DFT results

According to hybrid DFT (HSE06), LiIrS$_{2}$ in R$\bar{3}$m, No. 166 has a cell volume per atom of 16 Å³ per atom.

According to hybrid DFT (HSE06), CuSn$_{4}$ in Ccce, No. 68 has a cell volume per atom of 24 Å³ per atom.

According to r2SCAN+SOC, ZrNi$_{6}$Al in P4/mmm, No. 123 (pressure: 8 GPa) has a cell volume per atom of 11 Å³ per atom.

At the r2SCAN-L level, Zr2PtAl3 in P3m1 shows a cell volume per atom of 18 Å³ per atom.

At the DFT (PBEsol) level, weberite Sr$_{2}$Sb$_{2}$O$_{7}$ shows a cell volume per atom of 14 Å³ per atom.

At the DFT (PBEsol) level, GeSi$_{2}$ in I4$_{1}$/amd, No. 141 shows a cell volume per atom of 21 Å³ per atom.

At the BEEF-vdW level, cubic antiperovskite Sr$_{3}$GeO in Pm$\bar{3}$m, No. 221 shows a cell volume per atom of 27 Å³ per atom. Experimentally, Sr3GeO (Pnma) has a volume of 25.73 Å³/atom (diffraction).

At the hybrid DFT (HSE06) level, ScPt2Ga in P4/mmm shows a cell volume per atom of 16 Å³ per atom.